First-principles data

| crystal | space group | system | functional | remark | result | expt. |
|---|---|---|---|---|---|---|
| YVOSe2 | C2/m, No. 12 | - | r2SCAN+D3(BJ) | - | magnetic moment 0.40 μB per atom | - |
| Mg2Hg4Se5S | Cm, No. 8 | ε_biax = +0.75% in the (100) plane | ωB97X | - | calculated smallest direct gap 5.296 eV | - |
| Y2Se2Te | P-3m1, No. 164 | fixed Y2S2Te cell | DFT (PBEsol) | - | lowest optical phonon at the zone centre (negative if imaginary) 87.35 cm⁻¹ | - |
| Ti6HfV2In3 | Cmmm, No. 65 | - | DFT (PBEsol) | - | density of states within about 0.4 eV of the Fermi level 1.229 states/eV per atom | - |
| Nb3Rh | Pm-3n, No. 223 | (111) biaxial strain, ε_∥ = +2%, ε_⊥ = 0 | DFT (PBEsol) | without LO-TO splitting | highest zone-center phonon 275 cm⁻¹ | - |
| K2PdSe2 | Cmc21, No. 36 | - | DD-RSH-CAM | - | calculated band gap 2.61 eV | - |
| CrCu3As2 | P-4m2 | - | r2SCAN+rVV10 | - | formation energy -0.02 eV per atom | - |
| Cs3AgTe | P63/m, No. 176 | -1.5% strain along [0001], no Poisson relaxation | hybrid DFT (HSE06) | - | calculated band gap 0.00 eV | - |
| Mo2GaC MAX phase | P63/mmc, No. 194 | +1% uniaxial deformation along [1-100] | hybrid DFT (HSE06) | - | calculated band gap 0.00 eV | unstrained Mo2GaC (P63/mmc): band gap = 0 eV (a metal, no gap) |
| BaAuSi2P3 | P21/m | - | MACE-MPA-0 (machine-learned potential) | - | formation energy -0.43 eV per atom | - |
| SrPd2SiP | I4mm, No. 107 | fixed SrPd2GeP cell | hybrid DFT (HSE06) | - | lowest optical phonon at the zone centre (negative if imaginary) 82.26 cm⁻¹ | - |
| NbMoS4 | Pm, No. 6 | - | HISS+SOC | - | calculated band gap 0.00 eV | - |